DFT results

compound  symmetry  system  observed  functional  remark  result
LiTaO2  P3m1  P3m1 order with 38% unlike pairs  -  r²SCAN  -  ρ$_{calc}$ 9.154 g cm⁻³; average nearest-neighbor distance 2.068 Å; lattice parameter along the a axis 2.888 Å; c-axis length 22.09 Å
CaVS3  Cmc21  -  -  GGA-PBEsol  -  magnetic moment 0.11 μ_B/atom
Fe1 Sn1 Y3  Pm-3m  -  -  PET-OMat-S (machine-learned potential)  -  arithmetic mean of the Voigt and Reuss shear moduli 22.13 GPa; Young's modulus E in the Hill approximation 58.41 GPa; C$_{11}$ 86.42 GPa; C$_{12}$ 37.76 GPa; C$_{44}$ 20.78 GPa; ν (Hill average) 0.320
Rh7Al  Fm-3m  -  -  GGA-PBEsol  -  mean density of states in a window of roughly ±0.2 eV centred on E$_F$ 0.956 states/eV per atom; arithmetic mean of the Voigt and Reuss shear moduli 152.7 GPa; Young's modulus E in the Hill approximation 386.4 GPa; C$_{11}$ 413.0 GPa; C$_{12}$ 205.2 GPa; C$_{44}$ 197.6 GPa
Nb1 Ni1 Ta1  Fmmm  -  -  GGA-PBEsol  -  volume 15.2 A^3/atom
Fe1 Sb1 Sc1  P6$_3$mc  -  -  TM  -  mean density of states in a window of roughly ±0.2 eV centred on E$_F$ 0.695 states/eV per atom; spin polarization near E$_F$ -64.19 %; maximum local spin moment 1.993 μ_B
Ti3Pt3Ge2Si  Imm2  -  -  HSE  -  calculated energy gap 1.69 eV
Al2 Ga2 N3 P1  R3m  -  -  DFT-LDA  -  calculated energy gap 0.00 eV
Al3 Au2 Hf1 Pt1 Zr2  Amm2  -  -  r²SCAN  -  lattice parameter along the a axis 4.100 Å; b-axis length 11.67 Å; c-axis length 6.798 Å; ρ$_{calc}$ 10.53 g cm⁻³; average nearest-neighbor distance 2.669 Å; minimum first-shell coordination distance d$_{min}$ of Zr 2.808 Å
FeRh2S4  P-1  -  -  HSE  doubtful: the run may have ended in a false, metastable or unconverged electronic or spin state  volume 16.3 A^3/atom
Cd3 S3 Sn2 Te2  Cm  cell parameters taken from Pb$_3$Sn$_2$S$_3$Te$_2$  -  GGA-PBEsol  -  calculated energy gap 0.00 eV
Al1 Ba3 Ge1 Sn2  Imm2  under uniaxial strain of -4.5% in the [100] direction  -  HSE  -  mean density of states in a window of roughly ±0.2 eV centred on E$_F$ 0.472 states/eV per atom; E$_{strain}$ 14.61 meV atom⁻¹; σ$_{uniaxial}$ (tensile > 0) -3.114 GPa
In1 Mg2 Ru1  P6$_3$/mmc  -  -  TM  -  formation energy per atom -0.01 eV/atom
C6Cl2N4S2  P21/c  at 2 GPa  C6Cl2N4S2 (P21/c): a = 3.842, b = 7.434 Å (single crystal, 293 K, single-crystal X-ray diffraction, on the paper's own axes)  HSE06+D3  -  lattice parameter along the a axis 3.691 Å; b-axis length 7.295 Å; c-axis length 15.21 Å; ρ$_{calc}$ 2.193 g cm⁻³; average nearest-neighbor distance 1.434 Å; minimum first-shell coordination distance d$_{min}$ of S 1.578 Å
Br2 Cl4 Rb2 Te1  I4/mmm  -  -  RS-DDH  -  calculated energy gap 3.86 eV
PtRhNiAl3  P4mm  -  -  GGA-PBEsol  -  volume 13.1 A^3/atom